First-principles data

In₅P₃As₂ (R3m, No. 160) was studied in PET-OMat-S (machine-learned potential), where its E_form equals -0.2 eV atom⁻¹. SnHfO₄ (Cmmm, No. 65) (at 5 GPa) was studied in WC, where its theoretical energy band gap equals 2.5 eV. zinc-blende GaSb (F-43m) (+1.6% uniaxial strain along [001], other dimensions held) was studied in PBE+D3, where its energy relative to the unstrained structure equals 1.691 meV atom⁻¹ and its axial stress under uniaxial loading (tensile positive) equals 1.196 GPa. RbMg2AsSe (I-4m2) was studied in DFT (PBEsol), where its a-axis lattice constant equals 4.667 Å, its c-axis length equals 14.59 Å, its D_calc equals 3.008 g/cm³, its ⟨d_NN⟩ equals 2.671 Å, its smallest first-neighbour distance of rubidium equals 3.300 Å and its longest center-to-vertex distance in the Rb coordination polyhedron equals 3.300 Å. PtTiGe (F4̄3m, No. 216) (lattice parameters set to HfPtGe values) was studied in LDA+SOC, where its theoretical energy band gap equals 0.6 eV. Within HSE06@PBE, Ga₂SeS (P6̄m2, No. 187) ((0001) in-plane biaxial strain of -0.5%) is found to have a theoretical E_g (direct) of 1.959 eV. Within DFT (PBE), Al₅Cr (P6₃22, No. 182) ((0001) in-plane biaxial strain of +1.5%) is found to have a (0001) out-of-plane strain of -0.652 %. Within DFT (PBEsol), Na₆S₅O (P31m, No. 157) ((0001)-plane biaxial strain: -1.5%, cell clamped out of plane) (remark: doubtful) is found to have an ε_∞ (isotropic average) of 3.765 and a directionally averaged long-wavelength refractive index of 1.940. Within PBEsol+U, ZnCd₃S₃Se (R3m, No. 160) is found to have a hole eff. mass (directional harmonic avg.) of 0.300 mₑ. Zn₃CdMg₂O₆ (R3, No. 146) was studied in DFT (PBEsol), where its volume equals 12 Å³/atom. Within PET-OMat-S (machine-learned potential), YGa2Al3N6 (Cm) is found to have a K_0 of 160 GPa. Within PBE+U, VAg₂MgF₇ (Imma, No. 74) is found to have a maximum spin magnetic moment on a single atom of 1.900 μ_B. Within PBE+D3(BJ), In₄Te₂SeS (Cm, No. 8) is found to have an E_form of -0.4 eV atom⁻¹. Within DFT-LDA, cubic antiperovskite Na₃OCl is found to have a volume of 17 Å³/atom. Experiment gives it a volume of 18.18 Å³/atom (diffraction). TiTa₂HfSi₄ (Pmm2, No. 25) was studied in revTPSS (remark: doubtful: it includes the strain energy of another functional's geometry), where its E_form equals -0.5 eV atom⁻¹. Pb2BiTaO6 (P4/mmm) (on the lattice of Ba2BiTaO6) was studied in DFT (PBEsol) (remark: doubtful), where its D(E) averaged from about 0.2 eV below to about 0.2 eV above E_F equals 0.167 states/eV per atom. Within r2SCAN+rVV10, ZnCuSc (Cmcm, No. 63) is found to have a volume of 16 Å³/atom. Ge3N4 (P31c) (-2% biaxial strain in the (0001) plane) was studied in HSE06@PBE, where its theoretical E_g (direct) equals 4.198 eV. Sc₂O₂Se (I4/mmm, No. 139) was studied in DFT (PBE), where its second-order elastic constant C13 equals 37.42 GPa, its second-order elastic constant C33 equals 170.8 GPa, its second-order elastic constant C44 equals 2.59 GPa and its isotropic Poisson ratio (VRH) equals 0.371. ScAlP2 (R3m) was studied in DFT (PBE), where its D_calc equals 2.371 g/cm³, its ⟨d_NN⟩ equals 2.435 Å, its a-axis lattice constant equals 3.993 Å, its c-axis length equals 20.38 Å and its mean distance d_avg of the 4 nearest atoms from the P site equals 2.482 Å. Within DFT (PBEsol), WTa (Cmmm, No. 65) (remark: without LO-TO splitting) is found to have an ω_max(Γ) of 199 1/cm. Within r2SCAN meta-GGA, InBN₂ (P3m1, No. 156) is found to have a volume of 11 Å³/atom. Within PBE+D3(BJ), Ga₄TeSe₂S (P3m1, No. 156) is found to have a second-order elastic constant C13 of 11.40 GPa, a second-order elastic constant C33 of 35.33 GPa and a second-order elastic constant C44 of 10.38 GPa. Within CHGNet 0.3.0 (machine-learned potential), Ti (Fm-3m) is found to have a modulus of rigidity (Hill average) of 6.03 GPa, a VRH Young's modulus of 17.66 GPa, a second-order elastic constant C11 of 87.54 GPa, a second-order elastic constant C12 of 81.03 GPa, a second-order elastic constant C44 of 9.09 GPa and an isotropic Poisson ratio (VRH) of 0.465. Experiment gives Ti (P63/mmc) a Young's modulus of 110 GPa (approximate) and a Poisson's ratio of 0.32 (commercially pure). Experiment gives Ti (α (hcp), P63/mmc) a shear modulus of 44 GPa (293 K). Zn₂HgCdSe₄ (P3m1, No. 156) ((0001)-plane biaxial strain: +3%, cell clamped out of plane) was studied in Stillinger-Weber (force field), where its energy relative to the unstrained structure equals 20.43 meV atom⁻¹ and its mean in-plane stress σ_∥ (positive = tensile) equals 4.117 GPa. Within HSE06@PBE, AgLiGeO₃ (Pmm2, No. 25) (+1% strain along the [001] axis, no transverse cell relaxation) is found to have a theoretical energy band gap of 2.0 eV. KAlTe2 (I4/mcm) (-1% biaxial strain in the (001) plane) was studied in DFT (PBEsol), where its frequency of the lowest Γ-point optical mode (negative values denote imaginary frequencies) equals 61.12 1/cm, its ε_∞ (isotropic average) equals 6.787 and its directionally averaged long-wavelength refractive index equals 2.605. Ni₃Mn₂Sb (P3̄m1, No. 164) was studied in DFT (PBE), where its net spin moment equals 1.4 μ_B/atom. Within DFT-LDA, AsI3 (R-3) (at 4 GPa) is found to have a hole eff. mass (directional harmonic avg.) of 0.506 mₑ. CdPbF₄ (P4/mmm, No. 123) (uniaxially strained by +1.5% along [110]) was studied in SevenNet-l3i5 (machine-learned potential), where its volume equals 16 Å³/atom. Within DFT (PBE), Ga₃AlO₆ (Cm, No. 8) is found to have an electron effective mass m* of 0.26 mₑ. ZnMgO₂ (P3m1, No. 156) (uniaxially strained by +1% along [0001]) was studied in DFT (PBE), where its electron effective mass m* equals 0.26 mₑ.